DFT results

compound	space group	system	functional	remark	cell volume per atom [Å3/atom]	experiment
trigonal Co3Ni5Ge4	P3m1, No. 156	-	r2SCAN meta-GGA	doubtful: the cells may be in different spin or electronic states, so their differences needn't come from the stated change	11.4	-
epsilon-FeSi	-	ε_[110] = -1.5%, uniaxial	GGA-PBEsol	-	10.7	-
chalcopyrite AgAlS2	I-42d, No. 122	-	PET-OMat-S (machine-learned potential)	-	21.6	volume 20.80 Å³/atom (diffraction)
monoclinic TiMo3SSe7	Cm, No. 8	-	rev-vdW-DF2	-	20.4	-
Ti3Ni4	R-3	at 12 GPa	r2SCAN meta-GGA	-	12.1	Ti3Ni4 (R-3) at ambient pressure: volume 13.23 Å³/atom (diffraction)
orthorhombic W2VSnS8	Imm2, No. 44	-2.25% (010) biaxial strain	HSE06+D3(BJ)	-	17.2	-
cubic SeO2	Fm-3m, No. 225	-	MACE-MPA-0+D3(BJ) (machine-learned potential)	-	11.3	SeO2 (P42/mbc): volume 14.58 Å³/atom (139 K, diffraction)
NaLuTe2	P63/mmc	-	GGA-PBEsol	-	30.2	-
Ru5CoNi2	I4/mmm	at 16 GPa	r2SCAN meta-GGA	-	12.0	-
trigonal NbWMoS6	P3m1, No. 156	ε_[11-20] = -3%, uniaxial	HSE06+D3(BJ)	-	16.6	-
Ga6NP5	P3m1	-1% biaxial strain in the (0001) plane	r2SCAN meta-GGA	-	18.5	-
rhombohedral Li5HF4	R-3m, No. 166	-	PET-MAD-S 1.6+D3(BJ) (machine-learned potential)	-	7.8	-